Calculated properties

cobalt sulfoantimonide (CoSbS) (P213), (001)-oriented surface, 11.5 Å film; r²SCAN (remark: doubtful: it includes the strain energy of another functional's geometry); surface energy γ 1.00 J/m^2
In2GaSe2S (Cm), two-dimensional structure, 2 layers; PBE+D3; calculated E_g (direct) 1.156 eV
InAl3As4 (R3m), neutral In-on-Al antisite (site 3 of 3), 32-atom cell, from the pure elements; PET-OMat-S+D3(BJ) (machine-learned potential); defect formation enthalpy ΔH_f 0.54 eV
niobium monophosphide (NbP) (I41md); HSE03 (remark: doubtful: the step to a band edge, which was taken from another method's bands, may not hold here); calculated energy gap 0.00 eV [observed: band gap 0 eV (non-centrosymmetric tetragonal, metallic, no gap)]
WC-type molybdenum monophosphide(11-20) surface, 9.7 Å film; GGA-PBE; calculated energy gap 0.00 eV [observed: bulk MoP (P-6m2): band gap 0 eV (a metal, no gap)]
SnSi2Ge3 (P3m1); GGA-PBE; a-axis lattice constant 4.101 angstrom; c 10.07 angstrom
MnFeNi6 (P4/mmm); MEAM (force field); cell volume per atom 11.3 Å3/atom
SrPt2 (Fd-3m), La substituting for Sr, 1 in 8; PET-OMat-S (machine-learned potential); substitution energy -0.67 eV
Ge3Si3N8 (C2), neutral missing Ge atom (v_Ge) (site 1 of 2), 28-atom cell; GGA-PBEsol; largest atomic spin magnetic moment 0.247 μB
HfTiSi2 (Pmc21), (010) surface, 5.1 Å film; GGA-PBE; avg. NN distance r_NN 2.517 angstrom; slab thickness between the outermost nuclei 4.272 angstrom; minimum distance between any two atoms 2.393 angstrom
Bi5Sb3 (R3m), Sn substituting for Bi (Sn_Bi) (next to 3 Sb), 5% Sn; r²SCAN; a-axis lattice constant 8.900 angstrom; c 12.20 angstrom; mean dopant–neighbour distance over the 3 closest atoms 2.965 angstrom; per-atom volume change ΔV/V_0 -0.277 %
In4GaAlAs2P4 (Cm); HSEsol (remark: doubtful: it includes the strain energy of another functional's geometry); ΔE_mix vs. Cm In4GaAlAs6 and Cm In4GaAlP6 6.246 meV/atom
Pb4TeS3 (Pm-3m); MACE-MPA-0 (machine-learned potential); cell volume per atom 29.6 Å3/atom
SrPdPtAs2(110) surface (P4/nmm), 4.4 Å film; GGA-PBEsol; avg. NN distance r_NN 2.591 angstrom; slab thickness between the outermost nuclei 2.662 angstrom; minimum distance between any two atoms 2.481 angstrom
TlPb(11-20) surface (R-3m), 5.1 Å film; DFT-LDA; avg. NN distance r_NN 3.279 angstrom; slab thickness between the outermost nuclei 3.375 angstrom; minimum distance between any two atoms 3.128 angstrom
calcite (calcium carbonate), neutral missing Ca atom (v_Ca), 40-atom cell, from the pure elements; r²SCAN; defect formation enthalpy ΔH_f 10.89 eV
PdTeSe (P21/c); GGA-PBE; a-axis lattice constant 6.708 angstrom; length of lattice vector b 6.362 angstrom; c 6.493 angstrom; density 7.504 g/cc; avg. NN distance r_NN 2.594 angstrom; interaxial angle β in the conventional cell 90.81 deg
Si4Ge3Sn (P3m1); GGA-PBEsol; DOS within ~0.4 eV of E_F 0.119 states/eV per atom
corundum-type diindium trioxide, Hg substituting for In (Hg_In), 1 in 12; GGA-PBE; total spin magnetic moment of the cell 1 μB; largest atomic spin magnetic moment 0.130 μB
Ga8PN5As2 (Imm2); GGA-PBEsol; density 5.638 g/cc; avg. NN distance r_NN 2.063 angstrom; a-axis lattice constant 6.880 angstrom; length of lattice vector b 6.992 angstrom; c 9.902 angstrom; mean P–neighbor distance (4 nearest neighbors) 2.274 angstrom
WMo2SnTe8 (Pm), P substituting for Te (P_Te) (site 8 of 8), 1 in 16; vdW-DF-C09; DOS within ~0.4 eV of E_F 0.473 states/eV per atom
Ga3AlSb4 (R3m), neutral missing Ga atom (v_Ga) (site 1 of 3), 32-atom cell, from the pure elements; PET-OMat-S (machine-learned potential); defect formation enthalpy ΔH_f 1.99 eV
SnSSe (P21/m), two-dimensional structure, 1 layer; r2SCAN+D3(BJ); E_vac − E_CBM 5.17 eV
YScIn2N4(010) surface (Cm), 8.3 Å film; GGA-PBEsol; surface energy γ 2.11 J/m^2
Zn2NCl (P3m1), two-dimensional structure, 2 layers; PBE+D3(BJ); avg. NN distance r_NN 2.055 angstrom; vertical distance between the top and bottom atoms 10.04 angstrom; mean interlayer distance 6.509 angstrom
CuPt-ordered Ga2PAs(11-20) surface, 7.8 Å film; PET-OMat-S (machine-learned potential); surface energy γ 0.61 J/m^2
thortveitite (scandium pyrosilicate) (C2/m); HSE; calculated E_g (direct) 6.628 eV
Fe3Sn (P63/mmc); GGA-PBEsol; net spin moment 1.64 μ_B/atom [observed: net moment 1.7 μB/atom (at 2 K, by SQUID magnetometry, on a single crystal)]
InGaAlP3(11-20) surface (P3m1), 5.9 Å film; GGA-PBEsol; avg. NN distance r_NN 2.369 angstrom; slab thickness between the outermost nuclei 4.660 angstrom; minimum distance between any two atoms 2.314 angstrom
NbMoSe4 (P-6m2), V substituting for Mo, 1 in 4; r2SCAN+D3(BJ) (remark: doubtful: the cells may differ in a second way, such as a distortion that only some of them made, so their differences needn't come from the stated change); DOS within ~0.4 eV of E_F 0.475 states/eV per atom
LaNi2SiGe (I4mm); SevenNet-0 (machine-learned potential); formation energy -0.76 eV per atom
cobalt monoselenide (CoSe) (P4/nmm), two-dimensional structure, 1 layer; PBE+D3(BJ); formation energy -0.12 eV per atom